{"formula": "orthorhombic LaCuSnS3", "sg": "Ama2", "xc": "DFT-PBEsol", "volume [Å³/atom]": 22.8}
{"formula": "Au10SnGe", "sg": "P-1", "xc": "DFT-PBEsol", "volume [Å³/atom]": 17.6}
{"formula": "orthorhombic TaIr5", "sg": "Cmmm", "case": "+1.5% biaxial strain parallel to (001)", "xc": "DFT-HSE06", "volume [Å³/atom]": 14.7}
{"formula": "monoclinic AgInGa4Te2S2Se4", "sg": "P2", "xc": "SevenNet-0 (machine-learned potential)", "volume [Å³/atom]": 27.1}
{"formula": "orthorhombic HfCu", "sg": "Pmma", "xc": "PET-OMAD-S (machine-learned potential)", "remark": "doubtful", "volume [Å³/atom]": 16.4}
{"formula": "AlN", "sg": "Fm-3m", "case": "at 20 GPa", "experimental value": "AlN (P63mc) at ambient pressure: volume 10.43 Å³/atom (diffraction)", "xc": "MEAM (force field)", "volume [Å³/atom]": 8.0}
{"formula": "half-Heusler NbIrSn", "xc": "DFT (LDA)", "volume [Å³/atom]": 19.1}
{"formula": "tetragonal ZrVPb", "sg": "I4/mmm", "xc": "DFT-HSE06", "volume [Å³/atom]": 20.0}